Formula  Symmetry  System  Theory  Result  expt.
Pt₇Sb  Fm3̄m  -  PBEsol  formation energy per atom -0.10 eV/atom  -
Mg3Y  Pm-3m  -  rev-vdW-DF2  N(E) within ~0.2 eV of E_F 0.912 states/eV per atom; Fermi velocity averaged over the Fermi surface 4.437 10⁵ m/s  -
RuMoBaAs₂  I4̄m2  -  SevenNet-0 (machine-learned potential)  formation energy per atom -0.66 eV/atom  -
Cd4ZnTe5  I-4m2  -  r2SCAN  formation energy per atom -0.56 eV/atom  -
VNb₂Ti₂N₅  P3m1  -  rSCAN  computed energy gap 0.00 eV  -
BaNiZn  P63/mmc  -  r2SCAN  unit cell dimension a 4.272 angstrom; lattice constant c 9.351 angstrom; density 5.874 g/cc; mean nearest-neighbour distance 2.777 angstrom  -
MgCd2PbSSe3  Pm  -  HSE06  average volume per atom 29.1 Å³ per atom  -
NbLuSe₄  P2/c  -  HSE06  Nb–neighbour distance averaged over the 6 closest atoms 2.569 angstrom  -
Hg₂Cd₂MgSe₅  I4̄m2  -3.6% axial strain along [110] at fixed cross-section  HSE06  mean nearest-neighbour distance 2.609 angstrom; minimum first-shell distance around Se 2.554 angstrom; maximum distance from Se to its first-shell neighbors 2.641 angstrom  -
CuTi₄Sc  P4/mmm  -  rVV10  average volume per atom 17.5 Å³ per atom  -
Al₃As₂Sb  I4̄m2  +0.75% biaxial strain parallel to (110)  PET-OMat-S+D3(BJ) (machine-learned potential)  directionally averaged lattice thermal conductivity κ_L at room temperature 33.91 W/m-K; lattice thermal conductivity κ_⊥ (normal to c) at room temperature 38.66 W/m-K; isotropic average of the lattice thermal conductivity tensor at room temperature in the absence of isotopic disorder 34.31 W/m-K  -
fluorite-type Al₂Pt  Fm3̄m  -  TPSS  computed energy gap 0.00 eV  band gap = 0 eV (a metal, no gap)
InAl3As3P  P3m1  -  PET-OMat-S (machine-learned potential)  average volume per atom 24.2 Å³ per atom  -
Zn₃Ca₂STe₄  R3m  -  r²SCAN-L  conduction-band effective mass 0.16 m_e  -
PbAg₂O₂  C2/c  -  r2SCAN  average volume per atom 17.7 Å³ per atom  volume = 17.34 Å³/atom (diffraction)
YHfN2  R-3m  -  HSE06  incompressibility 226 GPa  -